Q: What does HSE06 give for ordered Cd0.5Zn0.5S (I-42d)?
A: The calculated least direct gap is 2.60 eV and the calculated band gap with spin-orbit coupling is 2.58 eV.

As measured, Bi2Sn2O7 (phase not stated) has an optical gap of 2.75 eV (Tauc plot, hydrothermal powder, UV-vis diffuse reflectance).
Task: estimate the HSE06 result for pyrochlore bismuth stannate (Fd-3m).
Answer: calculated least direct gap 4.21 eV and calculated band gap with spin-orbit coupling 3.36 eV

Measurements on N2SrTi (P4/nmm) find a band gap of 1.63 eV (polycrystal, optical absorption edge).
Task: estimate the r2SCANh result for N2SrTi (P4/nmm).
Answer: calculated least direct gap 1.86 eV, calculated band gap with spin-orbit coupling 1.84 eV, density 4.71 g/cm³ and energy above competing phases -149 meV/atom

Task: estimate the HSE06 result for IrO9P3 (P-1).
Answer: calculated least direct gap 4.28 eV and calculated band gap with spin-orbit coupling 4.10 eV

Q: What does r2SCAN give for Ga12In8La11O48Zr (F222)?
A: The calculated least direct gap is 0.35 eV.

Q: What does HSEsol give for TlTiWO5F (Ima2)?
A: The calculated least direct gap is 4.38 eV, the calculated band gap with spin-orbit coupling is 4.26 eV, the density is 6.68 g/cm³ and the energy above competing phases is 23 meV/atom.

In the lab, SnTe (rock salt, Fm-3m) shows a band gap of 0.18 eV. In the lab, SnTe (rock-salt, Fm-3m) shows a band gap of 0.3 eV (0 K, direct).
Q: What does HSE06 give for tin telluride (SnTe) (Pnma)?
A: The calculated least direct gap is 0.73 eV and the calculated band gap with spin-orbit coupling is 0.17 eV.

Q: What does HSE06 give for gallium vanadate (GaVO4) (P2/c)?
A: The calculated least direct gap is 2.92 eV, the density is 5.34 g/cm³ and the energy above competing phases is 91 meV/atom.

Task: estimate the HSE06 result for CdZn4Se4S (Imm2).
Answer: calculated least direct gap 2.36 eV

Q: What does HSE06 give for tin(IV) selenate (Sn(SeO4)2) (P-3)?
A: The calculated least direct gap is 4.22 eV and the calculated band gap with spin-orbit coupling is 3.99 eV.

Q: What does HSE06 give for O6TeTm2 (P42/mnm) (remark: 4f levels left out)?
A: The calculated least direct gap is 4.80 eV.

Experiment gives SnO2 (P42/mnm) a band gap of 3.7 eV (rutile, 0 K).
Q: What does HSE06 give for rutile SnO2 (P42/mnm)?
A: The calculated least direct gap is 2.84 eV.